Simulation summary

1. Ca3Hf2S7 (calcium hafnium sulfide) [I4/mmm]: PET-OMat-S (machine-learned potential) volume 24.2 Å³/atom
2. NaLi2MoO4 [I-4]: LAK (remark: doubtful: it includes the strain energy of another functional's geometry) energy relative to the I-42m order 20.53 meV/atom
3. Ga4Al3InAs6Sb2 [Cm], under uniaxial strain of -1.2% in the [100] direction: r2SCAN volume 24.9 Å³/atom
4. PbMgSeTe [Pmn21]: PBEsol hole mass (harmonic mean over directions) 0.434 m_e, shear modulus (Hill average) 18.96 GPa, Young's modulus (Hill average) 48.56 GPa, Poisson's ratio (Hill average) 0.281, longitudinal speed of sound in a polycrystal 3.172 km/s
5. InTe (indium telluride) [Fm-3m], uniaxially strained by +2% along [110], zero transverse strain: PET-MAD-S 1.6 (machine-learned potential) energy relative to the unstrained cell 1.956 meV/atom, uniaxial stress, positive in tension 1.044 GPa
6. K2PbCl4 (potassium lead chloride) [C2/m], (001) in-plane biaxial strain of +0.8%: HSE06 calculated band gap 4.34 eV
7. Pb4AgAuO6 (lead silver gold oxide) [Cmcm], under an applied pressure of 20 GPa: r2SCAN lattice constant a 12.91 Å, lattice constant b 5.229 Å, lattice constant c 9.893 Å, density 12.23 g/cm³, mean distance to the nearest neighbour 2.149 Å, mean distance from the Pb site to its 7 nearest neighbours 2.557 Å
8. HgZnO2 (mercury zinc oxide) [R-3m]: r2SCAN mean electron effective mass 0.35 m_e
9. C26H26Br2N2S3 [P-1]: HISS+SOC calculated smallest direct gap 1.700 eV
10. Bi3In3ZrTe8 [R-3m]: PBEsol volume 33.3 Å³/atom
11. langasite-type La3Ga5SnO14, (0001) in-plane biaxial strain of -3%: HSE06+BSE refractive index at 589 nm with excitons 1.994
12. SiP2O7 [P63/m], (0001) in-plane biaxial strain of +2%: PBEsol strain normal to the (0001) plane -0.540 %
13. kappa-Al2O3: r2SCAN calculated band gap 6.01 eV; vs experiment: Al2O3 (α (sapphire), R-3c): band gap = 8.8 eV
14. La3TiO4Cl5 [Pnma]: HSE06 longest distance from La to its first shell of neighbours 2.292 Å
15. Y2Hf3NbRh6 [I4mm]: r2SCAN density of states within about 0.4 eV of the Fermi level 0.734 states/eV per atom
16. Sc2Ti2BiSb [I4mm]: r2SCAN-L density of states within about 0.2 eV of the Fermi level 1.189 states/eV per atom
17. MgZn5S6 (magnesium zinc sulfide) [C222]: PET-MAD-S 1.6 (machine-learned potential) volume 20.1 Å³/atom
18. Sn3GeTe4 [P2/c], uniaxially strained by +3% along [001], zero transverse strain: PBEsol reflectance at 589 nm 76.30 %, refractive index at 589 nm 2.920, extinction coefficient at 589 nm 5.823, refractive index at 193 nm 1.433, extinction coefficient at 193 nm 2.079
19. TaGeBi [P4/nmm]: PET-OMat-S (machine-learned potential) elastic constant C44 78.20 GPa, Poisson's ratio (Hill average) 0.263, longitudinal speed of sound in a polycrystal 3.988 km/s, transverse speed of sound in a polycrystal 2.261 km/s, elastic Debye temperature 272.2 K
20. C10H8Br2F2Sb2Pt [P-1]: rVV10 volume 13.6 Å³/atom
21. MgTi2N (magnesium titanium nitride) [C2/m]: PET-OMat-S (machine-learned potential) (remark: doubtful) bulk modulus 99 GPa
22. Ca2Cu3AlGa4 [P-4m2]: r2SCAN formation energy -0.38 eV/atom
23. C28H14Cl2N4 [P-1]: r2SCAN+D3(BJ) lattice constant a 7.219 Å, lattice constant b 7.981 Å, lattice constant c 9.774 Å, density 1.556 g/cm³, mean distance to the nearest neighbour 1.201 Å
24. Cd2Zn4Se3Te3 [P3m1]: MS-B86bl volume 28.1 Å³/atom
25. AlGa4NP4 [R3m]: r2SCAN formation energy -0.49 eV/atom
26. Cu2Co2TeO6 [C2/m]: PET-OMat-S (machine-learned potential) lowest optical phonon at the zone centre (negative if imaginary) 60.46 cm⁻¹
27. Ca2LaInS4 (calcium lanthanum indium sulfide) [P2/m], biaxially strained by +2.4% in the (001) plane, cell otherwise fixed: r2SCAN mean distance to the nearest neighbour 2.919 Å, shortest distance from In to its first shell of neighbours 3.088 Å, longest distance from In to its first shell of neighbours 3.152 Å
28. ScCuZnAl [F-43m]: HSE06 calculated band gap 0.00 eV
29. CsCoCl3 (cesium cobalt chloride) [P63/mmc], (0001) in-plane biaxial strain of +0.75%: HSE03 largest spin moment on one atom 2.670 μB; vs experiment: unstrained CsCoCl3 (P63/mmc): ordered moment = 3.11 μB (single crystal, for Co, neutron diffraction)
30. Mg3YLu2Co2Au [Amm2]: PBEsol formation energy -0.27 eV/atom
31. Fe3Ge [Fm-3m]: LDA+SOC density of states within about 0.2 eV of the Fermi level 0.924 states/eV per atom, largest spin moment on one atom 2.436 μB, largest orbital moment on one atom, in size 0.053 μB; vs experiment: Fe3Ge (Pm-3m): ordered moment = 2.2 μB (for Fe, magnetization and Mossbauer spectroscopy)
32. Ba6Re2N6O [R-3], biaxially strained by +1.6% in the (0001) plane, cell otherwise fixed: HSE06 density of states within about 0.4 eV of the Fermi level 0.404 states/eV per atom, largest spin moment on one atom 0.090 μB